DFT results

ReTaAs3 (space group Cm), +2% biaxial strain in the (100) plane / PBEsol / unit-cell edge length a: 13.37 Å / unit cell dimension b: 3.344 Å / c: 9.791 Å / mass per unit volume: 11.03 g/cm^3 / average nearest-neighbor distance: 2.538 Å / shortest Ta nearest-neighbour distance: 2.543 Å
ordered W₀.₇₅Mo₀.₂₅S₀.₅Se₁.₅ (space group P3m1), uniaxial strain ε = -3% along [1-100] / PBE+D3(BJ) / strain energy Es: 11.65 meV/atom / uniaxial tensile stress (negative in compression): -6.533 GPa
phi-AgIn2 (space group I4/mcm), +1.6% biaxial strain in the (001) plane / PBEsol (remark: doubtful: the k-mesh, or the interpolation on it, may be too coarse) / DOS near EF (about ±0.2 eV): 0.420 states/eV per atom
CoNi₃Si₄ (space group Pm) / PBE / shortest Si nearest-neighbour distance: 2.266 Å / largest Si–ligand distance in the first coordination shell: 2.683 Å
ordered Mg₀.₅Hg₀.₅S (space group P-4m2), same cell size and shape as CdHgS₂ / HSE06 / calculated energy gap: 2.01 eV
15R-SiC (space group R3m), +2.4% biaxial strain parallel to (0001), zero out-of-plane strain / revTPSS / calculated lowest direct bandgap: 3.068 eV; vs expt.: unstrained SiC (cubic, F-43m): smallest direct gap 6.0 eV (300 K)
bridgmanite (MgSiO₃) (space group Pnma), uniaxial strain ε = +0.75% along [100] / PBEsol / unit-cell edge length a: 4.981 Å / unit cell dimension b: 6.903 Å / c: 4.782 Å / mass per unit volume: 4.055 g/cm^3 / average nearest-neighbor distance: 1.844 Å / shortest Si nearest-neighbour distance: 1.798 Å; vs expt.: MgSiO3 (Pnma): a = 4.929 Å (single crystal, single-crystal XRD, on the paper's own axes); MgSiO3 (perovskite, Pnma): density 4107 kg/m³ (290 K, high-pressure phase, value at zero pressure)
MgSc2GeO6 (space group P4/mmm) / MACE-MPA-0 (machine-learned potential) / ΔHf: -2.35 eV/atom
rock-salt SnP (space group Fm-3m), +4.5% uniaxial strain along [001] / PBE+D3(BJ) / volume: 22.1 Å³ per atom
InAu₂Sb₃ (space group P3m1) / PBE / mass per unit volume: 7.593 g/cm^3 / average nearest-neighbor distance: 2.720 Å / unit-cell edge length a: 4.543 Å / c: 10.69 Å / average distance from the Au site to its 4 nearest neighbors: 2.704 Å
Ga3PAsSb (space group P3m1) / PBE0 / calculated lowest direct bandgap: 1.111 eV
CaPd₂Cd (space group Fm-3m) / AM05 / DOS near EF (about ±0.2 eV): 0.444 states/eV per atom / Fermi velocity averaged over the Fermi surface: 6.926 10⁵ m/s
antiperovskite Sc₃InB (space group Pm-3m), at a pressure of 6 GPa / MS2 / DOS near EF (about ±0.2 eV): 0.915 states/eV per atom
CsCl-type YZn, (111) biaxial strain, ε = -1% / PBE / volume: 22.7 Å³ per atom; vs expt.: unstrained YZn (Pm-3m): volume 22.90 Å³/atom (diffraction)
ZrCo₆Ge₃Si₃ (space group P-6m2), uniaxial strain ε = -0.8% along [1-100] / LDA / DOS near EF (about ±0.4 eV): 0.663 states/eV per atom / strain energy Es: 0.760 meV/atom / uniaxial tensile stress (negative in compression): -2.554 GPa
ordered Si₀.₅Ge₂.₅C (space group P3m1) / rev-vdW-DF2 / DOS near EF (about ±0.2 eV): 0.210 states/eV per atom
SrZrO₃ (space group Cmcm) / PBE / calculated energy gap: 3.61 eV
Ta₃Si₅ (space group P4/mmm), at a pressure of 5 GPa / r²SCAN / calculated energy gap: 0.00 eV
PdPb₂Zn (space group Pmm2) / MACE-MPA-0 (machine-learned potential) / lowest zone-center optical phonon frequency (negative if imaginary): 37.54 1/cm
B2 IrAl / WC+SOC (remark: doubtful) / DOS near EF (about ±0.2 eV): 0.221 states/eV per atom / Fermi velocity averaged over the Fermi surface: 4.058 10⁵ m/s
AlB2-type ZrB₂ / r²SCAN / volume: 10.3 Å³ per atom; vs expt.: volume 10.18 Å³/atom (diffraction)
BN (space group F-43m), +2.4% uniaxial deformation along [110], cell otherwise fixed / MACE-MPA-0+D3(BJ) (machine-learned potential) / lowest zone-center optical phonon frequency (negative if imaginary): 934.8 1/cm
IrNiGe₂ (space group Pmc2₁) / PET-OMat-S (machine-learned potential) / bulk elastic modulus: 150 GPa
Co₃Ni₃Sn₄S₄ (space group Cm), +1.6% biaxial strain parallel to (001), zero out-of-plane strain / PBEsol / average nearest-neighbor distance: 2.298 Å / shortest Ni nearest-neighbour distance: 2.153 Å / largest Ni–ligand distance in the first coordination shell: 2.187 Å
CdPbSeTe (space group P3m1) / PBE / CBM effective mass: 0.17 m_e
Nb₂TaCN₂ (space group I4mm) / MS2 (remark: doubtful: it includes the strain energy of another functional's geometry) / ΔHf: -0.88 eV/atom
Nb₅C₂N₃ (space group R-3m), at a pressure of 4 GPa / PBEsol / DOS near EF (about ±0.2 eV): 0.429 states/eV per atom
PbSrHf2O6 (space group Pmm2) / r²SCAN (remark: doubtful) / direction-averaged hole mass mh (harmonic mean): 1.788 m_e
Ge2CO6 (space group C2), +3% shear strain between [010] and [100] / HSE06@PBE / calculated lowest direct bandgap: 5.797 eV
TlGeVO5 (space group C2/c) / PBE+U / unit-cell edge length a: 6.932 Å / unit cell dimension b: 9.099 Å / c: 7.275 Å / ∠(a, c) of the conventional cell: 114.6 degrees
ordered Si₀.₆₂₅Ge₀.₃₇₅ (space group P-43m), at a pressure of 2 GPa / GFN1-xTB (tight binding) / lowest zone-center optical phonon frequency (negative if imaginary): 72.06 1/cm
ordered AlAs₀.₅Sb₀.₅ (space group P3m1) / PET-OMat-S+D3(BJ) (machine-learned potential) / bulk elastic modulus: 62 GPa